We ran PBEsol on GeNiPtSi [Pm] (+1.5% biaxial strain in the (001) plane) and found that its density of states within about 0.2 eV of the Fermi energy is 0.341 states/eV per atom.

We ran WC on ZrNiSi2 [P4/mmm] and found that its density of states within about 0.2 eV of the Fermi energy is 0.472 states/eV per atom and its ⟨v_F⟩ is 4.746 10⁵ m/s.

As measured, FeO (Fm-3m) has an ordered moment of 4.03 μB (for Fe, for the composition Fe₀.₉₉O, at 8 K, by neutron diffraction, on a powder). We ran WC on B1 FeO (+0.8% biaxial strain in the (111) plane) and found that its density of states within about 0.2 eV of the Fermi energy is 0.642 states/eV per atom, its ⟨v_F⟩ is 3.058 10⁵ m/s, its spin polarisation in the vicinity of the Fermi level is -91.19 % and its maximum spin magnetic moment on a single atom is 3.574 μB.

We ran PBEsol on an isolated sheet of PdS5SeTa2 (+3% uniaxial strain along a shortest lattice vector, other dimensions held) and found that its density of states within about 0.2 eV of the Fermi energy is 0.159 states/eV per atom, its ΔE vs. the undeformed cell is 9.141 meV per atom and its uniaxial stress (tension positive) is 2.889 N/m.

When zinc-blende FeN is calculated with r2SCAN (remark: doubtful), the density of states within about 0.2 eV of the Fermi energy is 0.550 states/eV per atom and the ⟨v_F⟩ is 4.074 10⁵ m/s.

When CoGeNiSi [Pm] (-1.6% uniaxial strain along [100]) is calculated with PBE, the density of states within about 0.2 eV of the Fermi energy is 0.337 states/eV per atom, the ΔE vs. the undeformed cell is 0.892 meV per atom and the uniaxial stress (tension positive) is -1.542 GPa.

When AsN2Zr2 [I4/mmm] (at 2 GPa) is calculated with r2SCAN, the density of states within about 0.2 eV of the Fermi energy is 0.224 states/eV per atom.

We ran PBEsol on Ba2BiNbO6 [P4/mmm] (at 2 GPa) and found that its density of states within about 0.2 eV of the Fermi energy is 0.132 states/eV per atom.

We ran PBE on Al2NiRh [P4/mmm] and found that its density of states within about 0.2 eV of the Fermi energy is 0.432 states/eV per atom, its ⟨v_F⟩ is 4.699 10⁵ m/s, its arithmetic mean of the Voigt and Reuss shear moduli is 77.86 GPa, its modulus of elasticity (Hill average) is 203.4 GPa, its C11 is 243.1 GPa and its C12 is 135.0 GPa.

We ran PW91 on C3HfTa2 [Immm] (-1.5% biaxial strain in the (001) plane, other dimensions held) and found that its density of states within about 0.2 eV of the Fermi energy is 0.277 states/eV per atom, its ΔE vs. the undeformed cell is 12.51 meV per atom and its direction-averaged in-plane stress σ_ip (positive for tension) is -11.82 GPa.

We ran PBE on zinc-blende BiGa and found that its density of states within about 0.2 eV of the Fermi energy is 0.112 states/eV per atom.

We ran PBEsol on Rb2Sn2O5 [P4/mmm] (+2.4% uniaxial strain along [100]) and found that its density of states within about 0.2 eV of the Fermi energy is 0.090 states/eV per atom, its ΔE vs. the undeformed cell is 1.660 meV per atom and its uniaxial stress (tension positive) is 1.809 GPa.

We ran PBEsol on N3NbTiZr [I4mm] (+1% biaxial strain in the (001) plane) and found that its density of states within about 0.2 eV of the Fermi energy is 0.447 states/eV per atom.

When Bi2FeO6Ru [Pmm2] is calculated with LDA (remark: doubtful), the density of states within about 0.2 eV of the Fermi energy is 0.438 states/eV per atom, the spin polarisation in the vicinity of the Fermi level is -57.17 % and the maximum spin magnetic moment on a single atom is 3.425 μB.

We ran revTPSS on BiNbO6Pb2 [P4/mmm] (at 6 GPa) and found that its density of states within about 0.2 eV of the Fermi energy is 0.216 states/eV per atom.

We ran optB88-vdW on Ag2Au3In2Sn3 [Pm] (at 3 GPa) and found that its density of states within about 0.2 eV of the Fermi energy is 0.367 states/eV per atom.

When NbReS2Se2 [R3m] (+3% biaxial strain in the (0001) plane) is calculated with PBE (remark: doubtful: the average over energy may be far from the value at the Fermi level itself, and can even change the other way), the density of states within about 0.2 eV of the Fermi energy is 0.656 states/eV per atom.

When ordered NiGe0.5Si0.5 [Pmn21] is calculated with PW91, the density of states within about 0.2 eV of the Fermi energy is 0.259 states/eV per atom.

When rock-salt SeY (-1.2% biaxial strain in the (001) plane) is calculated with r2SCAN+SOC, the density of states within about 0.2 eV of the Fermi energy is 0.477 states/eV per atom, the ⟨v_F⟩ is 8.683 10⁵ m/s, the ΔE vs. the undeformed cell is 5.063 meV per atom and the direction-averaged in-plane stress σ_ip (positive for tension) is -2.882 GPa.

We ran PBEsol on orthorhombic PtSi [Pnma] (-3% biaxial strain in the (001) plane) and found that its density of states within about 0.2 eV of the Fermi energy is 0.257 states/eV per atom, its ΔE vs. the undeformed cell is 25.51 meV per atom and its direction-averaged in-plane stress σ_ip (positive for tension) is -9.097 GPa.

We ran r2SCAN on BaFe2PbO6 [P4/mmm] and found that its density of states within about 0.2 eV of the Fermi energy is 0.143 states/eV per atom, its spin polarisation in the vicinity of the Fermi level is 64.49 % and its maximum spin magnetic moment on a single atom is 3.417 μB.

We ran LDA on HfPd5 [F-43m] (at 10 GPa) and found that its density of states within about 0.2 eV of the Fermi energy is 0.663 states/eV per atom.

When W3Cu [Cmmm] (at 4.5 GPa) is calculated with PBE, the density of states within about 0.2 eV of the Fermi energy is 0.610 states/eV per atom and the ⟨v_F⟩ is 5.136 10⁵ m/s.

We ran LDA on CoSe [P63/mmc] (-3.6% uniaxial strain along [0001], other dimensions held) and found that its density of states within about 0.2 eV of the Fermi energy is 0.860 states/eV per atom.